First-principles data

| compound | symmetry | system | method | remark | V/N [Å³ per atom] | measured |
|---|---|---|---|---|---|---|
| Ge2SeTe | R-3m, #166 | - | PBEsol | - | 23.4 | - |
| titanium orthosilicate | I-4, #82 | - | PBE | - | 20.9 | - |
| alpha-plumbous oxide | - | - | LDA | - | 19.0 | volume = 19.84 Å³/atom (diffraction) |
| CrMoW2N4 | Cm, #8 | - | PET-OMat-S (machine-learned potential) | - | 9.7 | - |
| Mg4Pb4S7Se | Cm, #8 | - | PBEsol | - | 26.9 | - |
| GaAlBaO3Cl2 | P-62c, #190 | - | SevenNet-0 (machine-learned potential) | - | 17.7 | - |
| RhLiO2 | Fd-3m, #227 | - | PBE | - | 9.8 | - |
| CoPt2RuSi4 | Pm | at 3 GPa | MACE-MPA-0 (machine-learned potential) | - | 13.9 | - |
| A-type lutetium sesquioxide | - | - | PBEsol | doubtful | 12.5 | Lu2O3 (I213): volume = 13.94 Å³/atom (diffraction) |
| Al5Cu2Ni3 | P4/mmm, #123 | uniaxially strained by -1.5% along [110] | PET-OMat-S (machine-learned potential) | - | 12.4 | - |
| ZnMgSe2 | R3m, #160 | - | LDA | - | 24.0 | - |
| zincblende cadmium monosulfide | F-43m, #216 | - | r2SCAN | - | 25.5 | volume = 24.81 Å³/atom (diffraction) |
| tetragonal BaTiO3 | P4mm | - | LDA | - | 12.4 | volume = 12.86 Å³/atom (diffraction) |
| TiNb3Ru4 | P4/mmm | -2.4% biaxial strain in the (001) plane | SevenNet-0 (machine-learned potential) | - | 15.7 | - |
| Na2K2OI2 | I4/mmm, #139 | 4 GPa | PBEsol | - | 26.0 | - |
| TaSiC2 | Pm, #6 | (001)-plane biaxial strain: -1% | LDA | - | 11.7 | - |